Computed values

Ti2Ni3 (#12), using the Ti2Au3 cell parameters | EAM (force field) (remark: without LO-TO splitting) | highest optical phonon frequency at Γ: 174 1/cm
W2Mo2Al3Pt (#35) | PET-OMat-S (machine-learned potential) (remark: without LO-TO splitting) | highest optical phonon frequency at Γ: 378 1/cm
Ta2Mo2CN3 (#6) | DFT (PBEsol) (remark: without LO-TO splitting) | highest optical phonon frequency at Γ: 694 1/cm
Sb2Te3 (P21/m) | DFT (PBEsol) (remark: without LO-TO splitting) | highest optical phonon frequency at Γ: 169 1/cm [experiment: Sb2Te3 (rhombohedral, R-3m): highest zone-centre phonon = 165 cm⁻¹ (Raman spectroscopy)]
CaLaNi2Si4 (#38) | DFT (PBEsol) (remark: without LO-TO splitting) | highest optical phonon frequency at Γ: 400 1/cm
Ta3C2 (R-3c) | HSE06 hybrid DFT (remark: without LO-TO splitting) | highest optical phonon frequency at Γ: 717 1/cm
Mn2RhB2 (#65) | r2SCAN meta-GGA (remark: without LO-TO splitting) | highest optical phonon frequency at Γ: 788 1/cm
MgHfAg4 (#65) | SevenNet-l3i5 (machine-learned potential) (remark: without LO-TO splitting) | highest optical phonon frequency at Γ: 219 1/cm
Pb3Si2C3 (#42) | DFT (PBEsol) (remark: without LO-TO splitting) | highest optical phonon frequency at Γ: 882 1/cm
NaCl-type HgS | rVV10 (remark: without LO-TO splitting) | highest optical phonon frequency at Γ: 126 1/cm [experiment: HgS (cinnabar, P3121): highest zone-centre phonon = 347.6 cm⁻¹ (powder, Raman spectroscopy)]
ordered Ta0.75Nb0.25S2 (#166) | r²SCAN+D3(BJ) (remark: without LO-TO splitting) | highest optical phonon frequency at Γ: 384 1/cm
ordered Sr1.5Ca0.5NCl (#166) | DFT (PBEsol) (remark: without LO-TO splitting) | highest optical phonon frequency at Γ: 422 1/cm
Li2TaBiO6 (R3) | r2SCAN meta-GGA (remark: without LO-TO splitting) | highest optical phonon frequency at Γ: 792 1/cm
Sn8CSi (#82) | r2SCAN meta-GGA (remark: without LO-TO splitting) | highest optical phonon frequency at Γ: 519 1/cm
CaMgZn2Al (#119), (001) in-plane biaxial strain of +1.5% | SOGGA (remark: without LO-TO splitting) | highest optical phonon frequency at Γ: 272 1/cm
Ti3Co2Ir3 (#189), -3.6% axial strain along [0001] at fixed cross-section | DFT (PBEsol) (remark: without LO-TO splitting) | highest optical phonon frequency at Γ: 294 1/cm